First-principles data

Crystal & Space group & System & Theory & Remark & Result & measured \\
\hline
Cd2SSe & P-4m2 & - & HSE06@PBE & - & calculated electronic band gap 1.63 eV & - \\
VZn$_3$ & Pm$\bar{3}$m, cubic & at 8 GPa & r2SCAN & - & N(E) within ~0.2 eV of E$_F$ 0.426 states/eV per atom; average electron speed at the Fermi level 4.086 10⁵ m/s & - \\
TiAl & P2/m & - & PBEsol & - & volume per atom 15.9 Å³ per atom & - \\
B3 aluminum arsenide & - & under uniaxial strain of +1.5% in the [110] direction & PBEsol & - & isotropic shear modulus μ (Hill approximation) 39.45 GPa; modulus of elasticity (Hill average) 99.65 GPa; strain energy 1.628 meV/atom; applied uniaxial stress (σ > 0 for tension) 1.528 GPa; Voigt-Reuss-Hill Poisson ratio ν$_{VRH}$ 0.263 & unstrained AlAs (F-43m): shear modulus = 42.4 GPa, Young's modulus = 116 GPa; unstrained AlAs (zincblende, F-43m): Poisson's ratio = 0.26 \\
InGaN$_2$ & P$\bar{4}$m2, tetragonal & under uniaxial strain of +1.2% in the [001] direction & PBEsol & - & stiffness matrix element C33 226.2 GPa; stiffness matrix element C44 103.8 GPa; strain energy 0.648 meV/atom; Voigt-Reuss-Hill Poisson ratio ν$_{VRH}$ 0.298; longitudinal sound velocity v$_l$ (polycrystalline) 6.200 km s⁻¹; transverse acoustic velocity v$_T$ in polycrystalline form 3.327 km s⁻¹ & - \\
half-Heusler YNiSb & - & - & PET-OMAD-S (machine-learned potential) & - & volume per atom 20.6 Å³ per atom & volume = 20.96 Å³/atom (diffraction) \\
Ga$_2$AlNAs$_2$ & I$\bar{4}$m2, tetragonal & (001) biaxial strain, ε = +2% & PBE & - & strain energy 6.014 meV/atom; direction-averaged in-plane stress σ$_{ip}$ (positive for tension) 2.478 GPa & - \\
brucite-type H$_2$CdO$_2$ & - & (0001) biaxial strain, ε = +2% & PBEsol+D3(BJ) & - & calculated electronic band gap 1.46 eV & H2CdO2 (P-3m1): band gap = 4.45 eV (nanostructure, 40 nm, optical absorption) \\
ZnTe & F-43m & at 4.5 GPa & PBEsol & doubtful & mean linear thermal expansivity at room temperature 3.615 ×10⁻⁶ K⁻¹; heat-capacity-weighted average of the mode Grüneisen parameters at room temperature 0.502 & ZnTe (F-43m) at ambient pressure: linear thermal expansion coefficient = 8.2 10⁻⁶/K (300 K); ZnTe (zincblende, F-43m) at ambient pressure: Grüneisen parameter = 0.07 (low-temperature limit, from thermal expansion) \\
LuBi$_2$O$_4$Br & P4/mmm, tetragonal & - & HSE06@PBE & - & calculated electronic band gap 2.29 eV & - \\
CdZnS$_2$ & P$\bar{4}$m2, tetragonal & - & HSE06@PBE & - & calculated electronic band gap 2.53 eV & - \\
3C-elemental silver & - & (001) biaxial strain, ε = +0.75% & PBE & - & bulk resistivity × MFP, basal plane 8.674 10⁻¹⁶ Ω m²; out-of-plane (c-axis) ρλ product 8.725 10⁻¹⁶ Ω m²; strain energy 0.435 meV/atom; direction-averaged in-plane stress σ$_{ip}$ (positive for tension) 0.579 GPa & - \\
3C-SiC & F-43m & - & HSE06 & - & calculated electronic band gap 2.32 eV & band gap = 2.4 eV (3C, 300 K) \\
D022 titanium trialuminide & - & - & PBEsol & without LO-TO splitting & highest-frequency Γ mode without LO–TO splitting 350 cm^-1 & - \\
antifluorite disodium sulfide & Fm$\bar{3}$m, cubic & (110) biaxial strain, ε = +3% & PBE0@PBE & - & calculated electronic band gap 3.96 eV & - \\
NbWMo$_2$ & Fm$\bar{3}$m, cubic & - & PBE & - & volume per atom 16.4 Å³ per atom & - \\
ZrTiN$_2$ & P$\bar{6}$m2, hexagonal & - & LDA & - & N(E) within ~0.2 eV of E$_F$ 0.263 states/eV per atom; average electron speed at the Fermi level 5.401 10⁵ m/s & - \\
TiSiC$_2$ & P3m1, trigonal & under uniaxial strain of +2% in the [1$\bar{1}$00] direction & PBEsol & - & isotropic shear modulus μ (Hill approximation) 76.91 GPa; modulus of elasticity (Hill average) 200.4 GPa; strain energy 3.334 meV/atom; applied uniaxial stress (σ > 0 for tension) 4.703 GPa; Voigt-Reuss-Hill Poisson ratio ν$_{VRH}$ 0.303; longitudinal sound velocity v$_l$ (polycrystalline) 8.687 km s⁻¹ & - \\
calcium metasilicate (CaSiO$_3$) & R$\bar{3}$c, rhombohedral & - & PBEsol & - & bulk modulus 77 GPa & CaSiO3 (perovskite, Pm-3m): bulk modulus = 232 GPa (298 K, isothermal) \\
titanium orthosilicate (TiSiO$_4$) & F$\bar{4}$3m, cubic & - & LDA+U & - & calculated electronic band gap 4.25 eV & - \\
Fe$_2$ZrSi$_2$ & I4/mmm, tetragonal & - & PBEsol & - & theoretical density 6.410 g/cm³; average nearest-neighbor distance ⟨d$_{NN}$⟩ 2.359 Å; a-axis lattice constant 3.807 Å; lattice constant c 9.262 Å; average Fe-site bond length (4 nearest neighbors) 2.213 Å & - \\
A15 trivanadium silicide & - & - & LDA & - & volume per atom 12.3 Å³ per atom & volume = 13.24 Å³/atom (diffraction) \\
TiNbC$_2$ & P4/mmm, tetragonal & - & PBE & - & volume per atom 10.8 Å³ per atom & - \\
HfZn$_3$ & Fm$\bar{3}$m, cubic & - & PBEsol & - & lowest optical-branch frequency at the BZ center (negative for an imaginary mode) 130.9 cm^-1; electron-phonon coupling parameter 0.344; conduction-electron mean free path at room temperature 9.258 nm & - \\
zinc(II) oxide (ZnO) & F$\bar{4}$3m, cubic & - & revPBE & - & calculated electronic band gap 0.78 eV & band gap = 3.27 eV (zinc blende) \\
fluorite cadmium(II) fluoride & - & - & PBEsol & - & lowest optical-branch frequency at the BZ center (negative for an imaginary mode) 218.0 cm^-1; average lattice thermal conductivity at room temperature 3.774 W/m-K; κ$_l$,avg (300 K, no isotope scattering) 3.783 W/m-K & thermal conductivity = 4.4 W/(m K) (300 K, steady-state longitudinal heat flow) \\
KAs$_4$O$_6$Br & P6/mmm, hexagonal & - & LDA & - & calculated electronic band gap 3.09 eV & - \\
body-centered cubic tantalum metal & - & (001) biaxial strain, ε = +3% & PBEsol & - & theoretical density 16.64 g/cm³; average nearest-neighbor distance ⟨d$_{NN}$⟩ 2.866 Å; shortest Ta–neighbor distance in the first coordination shell 2.866 Å; maximum first-shell Ta–neighbour separation r$_{max}$ 2.866 Å; strain along the (001) plane normal -3.706 % & unstrained Ta (cubic, Im-3m): density = 16.6 g/cm³ \\
rocksalt cesium bromide & Fm$\bar{3}$m, cubic & - & PBEsol & - & theoretical density 3.784 g/cm³; average nearest-neighbor distance ⟨d$_{NN}$⟩ 3.601 Å; a-axis lattice constant 7.202 Å; average Br-site bond length (6 nearest neighbors) 3.601 Å & a = 7.23 Å (β, rock-salt); CsBr (CsCl type, Pm-3m): density = 4.43 g/cm³ \\
B2 PdCu & - & (001) plane strained biaxially by +2.4%, remaining dimensions unchanged & PBEsol & - & average nearest-neighbor distance ⟨d$_{NN}$⟩ 2.606 Å; shortest Cu–neighbor distance in the first coordination shell 2.606 Å; maximum first-shell Cu–neighbour separation r$_{max}$ 2.606 Å & - \\
B2 cobalt aluminide & Pm$\bar{3}$m, cubic & - & r2SCAN & - & volume per atom 11.2 Å³ per atom & - \\
γ''-NbNi$_3$ & - & - & PET-OMAD-S (machine-learned potential) & - & stiffness matrix element C44 122.5 GPa; Voigt-Reuss-Hill Poisson ratio ν$_{VRH}$ 0.298; longitudinal sound velocity v$_l$ (polycrystalline) 6.048 km s⁻¹; transverse acoustic velocity v$_T$ in polycrystalline form 3.243 km s⁻¹; θ$_D$^el 472.2 K & - \\